Computed values

Formula & Space group & System & Functional & Result & measured \\
\hline
Sc3Ir2Sn & #123 & - & GGA-PBEsol & lattice parameter along the a axis 3.112 Å; c-axis length 11.33 Å; crystal density 9.659 g cm⁻³; average nearest-neighbor distance ⟨dNN⟩ 2.809 Å; average bond length from Ir to its 13 closest atoms 2.918 Å & - \\
SrPb3S4 & #166 & -1% uniaxial strain along [1-100] & r²SCAN & lattice parameter along the a axis 4.212 Å; c-axis length 41.73 Å; crystal density 6.468 g cm⁻³; average nearest-neighbor distance ⟨dNN⟩ 2.985 Å; shortest center-to-vertex distance in the S coordination polyhedron 2.983 Å; longest S–X distance (X = first-shell neighbor) 3.015 Å & - \\
Rb3NbSeTe3 & R3m & -2.4% biaxial strain in the (0001) plane & r²SCAN & lattice parameter along the a axis 12.31 Å; c-axis length 7.490 Å; crystal density 4.109 g cm⁻³; average nearest-neighbor distance ⟨dNN⟩ 2.831 Å; shortest center-to-vertex distance in the Se coordination polyhedron 2.373 Å; longest Se–X distance (X = first-shell neighbor) 2.373 Å & - \\
trigonal barium disilicide & - & +1.5% biaxial strain in the (0001) plane & r²SCAN & lattice parameter along the a axis 4.117 Å; c-axis length 5.321 Å; crystal density 4.113 g cm⁻³; average nearest-neighbor distance ⟨dNN⟩ 2.755 Å; shortest center-to-vertex distance in the Ba coordination polyhedron 3.325 Å; longest Ba–X distance (X = first-shell neighbor) 3.325 Å & BaSi2 (high-pressure form, EuGe2 type, P-3m1): density = 4.26 g/cm³; unstrained BaSi2 (P-3m1): a = 4.061, c = 5.293 Å (polycrystal, powder XRD) \\
NiCuAl & Cmcm & -1.2% biaxial strain in the (010) plane & r²SCAN & lattice parameter along the a axis 3.029 Å; b 11.95 Å; c-axis length 3.814 Å; crystal density 7.180 g cm⁻³; average nearest-neighbor distance ⟨dNN⟩ 2.438 Å; shortest center-to-vertex distance in the Ni coordination polyhedron 2.438 Å & - \\
Cu2SnBr6 & R-3 & - & HSE06+D3 & lattice parameter along the a axis 6.757 Å; c-axis length 19.54 Å; crystal density 4.676 g cm⁻³; average nearest-neighbor distance ⟨dNN⟩ 2.411 Å; shortest center-to-vertex distance in the Sn coordination polyhedron 2.635 Å; longest Sn–X distance (X = first-shell neighbor) 2.635 Å & - \\
HfTi2GeO8 & #44 & - & HSE & lattice parameter along the a axis 6.465 Å; b 6.542 Å; c-axis length 6.007 Å; crystal density 6.206 g cm⁻³; average nearest-neighbor distance ⟨dNN⟩ 1.922 Å & - \\
CdMg3O4 & #166 & - & r²SCAN & lattice parameter along the a axis 3.052 Å; c-axis length 30.44 Å; crystal density 5.059 g cm⁻³; average nearest-neighbor distance ⟨dNN⟩ 2.143 Å & - \\
Ge4SSeTe2 & #160 & - & r²SCAN & lattice parameter along the a axis 4.026 Å; c-axis length 42.92 Å; crystal density 5.431 g cm⁻³; average nearest-neighbor distance ⟨dNN⟩ 2.695 Å; shortest center-to-vertex distance in the Ge coordination polyhedron 2.580 Å; longest Ge–X distance (X = first-shell neighbor) 3.294 Å & - \\
V2Pd8NiRu & #12 & - & r²SCAN & lattice parameter along the a axis 8.947 Å; b 8.186 Å; c-axis length 4.671 Å; crystal density 10.99 g cm⁻³; average nearest-neighbor distance ⟨dNN⟩ 2.663 Å; ∠(a, c) of the conventional cell 100.7 deg & - \\
Rb3KO2 & #115 & - & r²SCAN & lattice parameter along the a axis 4.716 Å; c-axis length 6.669 Å; crystal density 3.666 g cm⁻³; average nearest-neighbor distance ⟨dNN⟩ 2.881 Å & - \\
LaLuNb2O8 & #8 & +2% biaxial strain in the (001) plane & r²SCAN & lattice parameter along the a axis 15.23 Å; b 3.968 Å; c-axis length 5.445 Å; crystal density 6.340 g cm⁻³; average nearest-neighbor distance ⟨dNN⟩ 2.003 Å; shortest center-to-vertex distance in the O coordination polyhedron 1.820 Å & - \\